| formula | symmetry | functional | remark | result | lab value |
|---|---|---|---|---|---|
| RbPO3 | P2_1/c, monoclinic | DFT-HSE06 | - | calculated lowest direct bandgap 7.14 eV; calculated energy gap including spin-orbit interaction 7.14 eV | - |
| K3VO4 | I-42m, tetragonal | DFT-HSE06 | - | calculated lowest direct bandgap 5.54 eV | - |
| Dy2O3 | P-3m1 | DFT-HSE06 | 4f levels left out | calculated lowest direct bandgap 5.95 eV; calculated energy gap including spin-orbit interaction 5.73 eV | Dy2O3 (Ia-3): band gap = 4.9 eV (optical edge), band gap = 5.0 eV |
| Hg3BeTe4 | I-42m, tetragonal | DFT-HSE06 | - | calculated lowest direct bandgap 0.87 eV; calculated energy gap including spin-orbit interaction 0.56 eV | - |
| Na3AlAs2 | Ibam | DFT-HSE06 | - | calculated lowest direct bandgap 1.75 eV; calculated energy gap including spin-orbit interaction 1.64 eV | - |
| Ba3Pb2S7 | P2_1/c, monoclinic | DFT-HSE06 | - | calculated lowest direct bandgap 2.17 eV; calculated energy gap including spin-orbit interaction 2.15 eV | - |
| La3YO6 | Ia-3, cubic | DFT-HSE06 | - | calculated lowest direct bandgap 4.78 eV | - |
| Ag2CdSnSe3S | Cm, monoclinic | DFT-HSE06 | - | calculated lowest direct bandgap 0.82 eV | - |
| Rb2LiAsO4 | Cmc2_1, orthorhombic | DFT-HSE06 | - | calculated lowest direct bandgap 5.71 eV; calculated energy gap including spin-orbit interaction 5.67 eV | - |
| LiBC | P63/mmc | HSE06+D3 | - | calculated lowest direct bandgap 1.98 eV; D_calc 2.28 g/cc; formation energy with respect to competing phases -99 meV/atom | - |
| GaGeO3 | P-31m, trigonal | DFT-HSE06 | - | calculated lowest direct bandgap 4.03 eV; calculated energy gap including spin-orbit interaction 3.93 eV | - |
| PtIn7Se20 | P1, triclinic | DFT-HSE06 | - | calculated lowest direct bandgap 1.24 eV | - |